Ru: the Ru(0001) surface with 3 N and 2 H added, structure 706f58; r2SCAN meta-GGA; energy from the start -1.45 eV
GaAs doped to 10^19.15 cm⁻³ with zinc and grown at 850 °C with the anion chemical potential a fraction 0.55 of the way from the anion-poor to the anion-rich limit; VASP (PBEsol with hybrid band edges); log10 of the holes per cm³ 19.15; acceptor level 0.0223 eV; supersaturation -0.417 eV
70 nm of Ge with 4×10¹⁹ cm⁻³ P on 1×10¹⁶ cm⁻³ In, after 600 s at 680 °C; VASP (LDA); active dopant at the surface 3.35 10¹⁹ cm⁻³
H|Ge2Si1|H at −1% strain with 5×10¹² electrons per cm²; r2SCAN meta-GGA; Stark shift of the gap 81 meV; gate voltage 1.64 V; capacitance-equivalent thickness 1.87 nm
cesium nickel sulfide (CsNi₂S₂) in No. 139, (101) surface; DFT (PBE); surface energy 0.21 J/m2
Zn recoil in GaP under −2.5% strain; VASP (LDA); displacement threshold 7.41 eV; least electron energy that displaces 187 keV; energy of the Frenkel pair 4.18 eV; barrier against return 0.363 eV
C-doped h-BN under an applied strain of (+1.8, +0.2)% with dopants on B sites (0,0), (0,1), (1,1), (1,2) and N sites (0,0), (0,1), (1,1), (1,2); ΔSCF with r²SCAN; triplet above the ground state 1.51 eV
Pd-Tl compound PdTl₂ in No. 140; DFT (PBE); computed band gap 0.00 eV; vs measured: band gap = 0 eV (C16, a metal, no gap)
Zn₂Bi₂PbGe₄O₁₄ in No. 5; r2SCAN meta-GGA; computed least direct gap 2.84 eV
zinc indium gallium oxide (ZnIn₂Ga₂O₇) in No. 186, (101̄0) surface, same orientation, cut at a different position; r2SCAN meta-GGA (remark: may be polar); surface energy 1.52 J/m2
L10 FeNi in P4/mmm; r2SCAN meta-GGA; largest atomic moment 2.95 μB; magnetisation 1.84 T; size of the spin polarisation at Fermi level 55 %; lead of parallel spins over the best other order 137 meV per magnetic atom; vs measured: FeNi (Fm-3m): saturation magnetisation = 1.6 T (300 K, saturation flux density, quasi-static); FeNi (alloy, Fm-3m): ordered moment = 2.6 μB (for Fe, neutron diffuse scattering)
CrB-type nickel monoboride(111) slab, non-spin-polarized; DFT (PBE); surface energy 1.55 J/m2